In experiments on unstrained Cu2O (cuprite, Pn-3m), the highest zone-centre phonon is 605 cm⁻¹ (single crystal, infrared reflectance with Kramers-Kronig transformation). We ran rigid-ion Morse (force field) on cuprite (Cu2O) (biaxial ε∥ = +2.4%, (111) plane) (remark: without LO-TO splitting) and found that its top zone-centre optical mode is 675 cm-1.
We ran SevenNet-0+D3(BJ) (machine-learned potential) on Hg2ClI (space group I4mm) (+2% uniaxial strain along [110]) (remark: without LO-TO splitting) and found that its top zone-centre optical mode is 233 cm-1.